[DFT-r2SCAN] GaIn2Sb3 [No. 4]: cell length a = 4.524 angstrom, cell length b = 7.454 angstrom, unit-cell parameter c = 11.96 angstrom
[DFT-r2SCAN] Sn3GeSi2N8 [R3m], C substituting for N (next to 2 Si and 2 Sn), 1 in 16: cell length a = 6.003 angstrom, unit-cell parameter c = 14.80 angstrom, doped-site bond distance d_avg, averaged over the 4 nearest neighbours = 2.080 angstrom, relative change in mean atomic volume = 0.912 %
[DFT-r2SCAN] chalcopyrite AgInSe2 [I-42d], Ti substituting for In, 1 in 8: cell length a = 6.125 angstrom, unit-cell parameter c = 11.86 angstrom, doped-site bond distance d_avg, averaged over the 4 nearest neighbours = 2.480 angstrom, relative change in mean atomic volume = -0.912 %
[DFT-PBEsol] Cu2Ag3Co2 [No. 8]: cell length a = 9.017 angstrom, cell length b = 2.659 angstrom, unit-cell parameter c = 7.869 angstrom
[DFT-r2SCAN] InZrSc [No. 194], substitutional lead on the indium site, on 1 of 12 sublattice sites: cell length a = 5.043 angstrom, unit-cell parameter c = 6.153 angstrom, relative change in mean atomic volume = 0.144 %
[DFT-r2SCAN] CoSi4 [No. 139], substitutional germanium on the silicon site, on 1 of 20 sublattice sites: cell length a = 3.731 angstrom, unit-cell parameter c = 10.08 angstrom, doped-site bond distance d_avg, averaged over the 8 nearest neighbours = 2.573 angstrom, relative change in mean atomic volume = 0.764 %
[DFT-r2SCAN] magnesium cyanamide [No. 166]: cell length a = 3.264 angstrom, unit-cell parameter c = 14.13 angstrom; vs experiment: a = 3.273, c = 14.128 Å (powder X-ray diffraction)
[DFT-HSE06] Rb2CdSbH [P21/m]: cell length a = 7.599 angstrom, cell length b = 4.770 angstrom, unit-cell parameter c = 10.32 angstrom
[DFT-r2SCAN] GeSi11 [Fmm2], Ga substituting for Si (site 6 of 8), 1 in 33: cell length a = 3.877 angstrom, cell length b = 9.417 angstrom, unit-cell parameter c = 28.30 angstrom, doped-site bond distance d_avg, averaged over the 4 nearest neighbours = 2.402 angstrom, relative change in mean atomic volume = 0.212 %
[DFT-HSE06] HgCd6SeTe6 [No. 160]: cell length a = 4.602 angstrom, unit-cell parameter c = 78.79 angstrom
[DFT-PBEsol] Ni3PdCo2Fe6 [No. 10], substitutional aluminum on the cobalt site, on 1 of 4 sublattice sites: cell length a = 5.061 angstrom, cell length b = 3.524 angstrom, unit-cell parameter c = 8.014 angstrom, doped-site bond distance d_avg, averaged over the 12 nearest neighbours = 2.558 angstrom, relative change in mean atomic volume = 0.660 %
[DFT-r2SCAN] MgAl2O4 spinel [Fd-3m], In substituting for Mg, 1 in 8: cell length a = 8.140 angstrom, doped-site bond distance d_avg, averaged over the 4 nearest neighbours = 2.105 angstrom, relative change in mean atomic volume = 2.070 %